According to PET-OMAD-S (machine-learned potential), C2Si3 in Cm has a cell volume per atom of 11.7 A^3/atom.
At the HSE06 level, ordered Mg0.25Hg0.75S in I-42m shows a theoretical smallest direct gap of 1.337 eV.
At the B3PW91 level, Na8Se3O in Pm-3m shows a theoretical band gap of 3.03 eV.
According to PBEsol, NbRuNiAl in I-4m2 (remark: without LO-TO splitting) has a highest Γ-point phonon frequency of 340 cm^-1.
According to PBEsol+D3(BJ), InLiS2 in P-4m2 has a cell volume per atom of 21.5 A^3/atom. Experimentally, InLiS2 (Pna21) has a volume of 22.43 Å³/atom (diffraction).
According to r2SCAN, monoclinic Cu2GeS3 (+0.75% (001) biaxial strain) has a theoretical band gap of 0.39 eV. In the lab, unstrained Cu2GeS3 (Cc) shows a band gap of 1.65 eV (powder, 295 K, quantum-efficiency edge).
At the PBEsol level, Ta2Sr2O7 in Cmcm (P = 5 GPa) shows a cell volume per atom of 13.4 A^3/atom. When Ta2Sr2O7 (Cmc21) at ambient pressure is measured, the volume is 13.84 Å³/atom (diffraction).
At the MACE-MPA-0 (machine-learned potential) level, AlBaSb2O8 in P-3m1 shows a min. optical phonon freq. at Γ (imag. as negative) of -96.24 cm^-1.
At the r2SCAN level, InFrO2 in I-42d shows an ε_s of 12.6.
At the r2SCAN level, ordered In0.5Ga0.5As0.5P0.5 in P-4m2 shows a ΔE_f of -0.41 eV/atom.
At the r2SCAN level, InZn3Zr2 in Pmm2 shows a DOS near E_F (about ±0.2 eV) of 0.475 states/eV per atom.
At the rMS-RPBEl level, ordered HgGa0.5Al0.5 in C2/m shows a DOS near E_F (about ±0.2 eV) of 0.376 states/eV per atom.